When the palladium vanadium silicide Pd<sub>4</sub>VSi in Pmmn, no. 59 is calculated with MACE-MPA-0 (machine-learned potential) (remark: not the ground state), the volume per atom is 14.6 Å3/atom.

We ran DFT (PBE) on L12 CdPt<sub>3</sub> and found that its average DOS within approximately ±0.2 eV of the Fermi level is 0.963 states/eV per atom, its mean magnitude of the group velocity on the Fermi surface is 4.141 10⁵ m/s, its G<sub>VRH</sub> is 53.01 GPa, its VRH-averaged elastic modulus E is 145.6 GPa, its c<sub>11</sub> is 235.9 GPa and its c<sub>12</sub> is 168.5 GPa.

We ran DFT (PBEsol) on the zirconium titanium oxide ZrTi<sub>2</sub>O<sub>6</sub> in C2, no. 5 (under biaxial strain of +1.5% in the (100) plane) and found that its effective mass of electrons is 1.16 mₑ.

When HgV<sub>2</sub>P<sub>4</sub>O<sub>14</sub> in P-1, no. 2 is calculated with SevenNet-l3i5 (machine-learned potential), the volume per atom is 13.1 Å3/atom. Measurements on it find a volume of 12.29 Å³/atom (diffraction).

We ran MACE-MPA-0 (machine-learned potential) on TaNbS3Se in P3m1 (remark: doubtful: it includes the strain energy of another functional's geometry) and found that its ΔE<sub>f</sub> is -0.97 eV/atom.

We ran DFT (PBEsol) on the thallium dysprosium copper chloride Tl<sub>2</sub>DyCuCl<sub>6</sub> in Fm-3m, no. 225 and found that its ΔE<sub>f</sub> is -1.36 eV/atom.

We ran EAM (force field) on the Ag-Cu-Al compound Ag<sub>2</sub>Cu<sub>3</sub>Al<sub>5</sub> in C2/m, no. 12 (under +4.5% shear between [001] and [010]) (remark: doubtful: it relaxed to a cell whose proportions differ from the given one's by over 8%) and found that its energy relative to the unstrained structure is 2.034 meV per atom and its shear stress is 0.827 GPa.

We ran HSE06@PBE on RbGeI<sub>3</sub> in Pm-3m, no. 221 (under 1 GPa pressure) and found that its calculated energy band gap is 0.94 eV.

When the Mn-Fe-Ni compound MnFeNi<sub>2</sub> in P4/mmm, no. 123 is calculated with MEAM (force field), the bulk modulus is 169 GPa.

We ran DFT (PBE) on ordered In<sub>0.5</sub>Ga<sub>1.5</sub>O<sub>3</sub> in R3, no. 146 and found that its crystal density is 6.435 g cm⁻³, its nearest-neighbor distance averaged over all atoms is 1.978 Å, its lattice parameter a is 5.197 Å, its c lattice constant is 13.90 Å and its average of the 6 shortest interatomic distances from the Ga site is 2.044 Å.

We ran revTPSS on an ultrathin sheet of zinc cobalt bromide Zn<sub>3</sub>CoBr<sub>8</sub> and found that its electron affinity χ is 5.40 eV.

We ran DFT (PBEsol) on the zirconium tungsten silicide Zr<sub>4</sub>WSi<sub>5</sub> in R-3m, no. 166 (under 6 GPa pressure) and found that its average DOS within approximately ±0.2 eV of the Fermi level is 0.391 states/eV per atom.